DFT results

[MACE-MPA-0 (machine-learned potential)] HfZrO4 [P-4m2], +2.4% biaxial strain in the (001) plane: mean atomic volume = 12.0 A^3/atom
[PET-OMat-S (machine-learned potential)] Mn₂AuSi [No. 123]: mean atomic volume = 13.4 A^3/atom
[DFT (PBE)] Li3CuO3 [P42/mnm], +1.5% biaxial strain in the (001) plane: mean atomic volume = 10.1 A^3/atom
[r2SCAN meta-GGA] Pb₂AlTaO₆ [No. 123]: mean atomic volume = 12.2 A^3/atom
[GFN1-xTB (tight binding)] δ′-Ti₂N [No. 141], pressure: 7.5 GPa: mean atomic volume = 11.8 A^3/atom [experiment: Ti2N (I41/amd) at ambient pressure: volume 12.58 Å³/atom (diffraction)]
[DFT (PBEsol)] Sn₂GeSiO₈ [No. 65], uniaxial [010] strain of -1%: mean atomic volume = 10.3 A^3/atom
[DFT (PBE)] Al₇InN₄P₄ [No. 8]: mean atomic volume = 15.6 A^3/atom
[MACE-MPA-0+D3(BJ) (machine-learned potential)] In2Ga3AlN6 [Cm], -1.2% biaxial strain in the (100) plane: mean atomic volume = 12.3 A^3/atom
[r2SCAN meta-GGA] ZrSiO₄ [No. 65]: mean atomic volume = 10.3 A^3/atom [experiment: ZrSiO4 (I41/amd): volume 10.94 Å³/atom (diffraction)]
[DFT (PBE)] GeTiN₂ [No. 166]: mean atomic volume = 11.1 A^3/atom
[DFT (PBE)] B20 CoSi [No. 198]: mean atomic volume = 10.9 A^3/atom
[PET-OMat-S (machine-learned potential)] Ti₂Si₃C₅ [No. 160]: mean atomic volume = 11.6 A^3/atom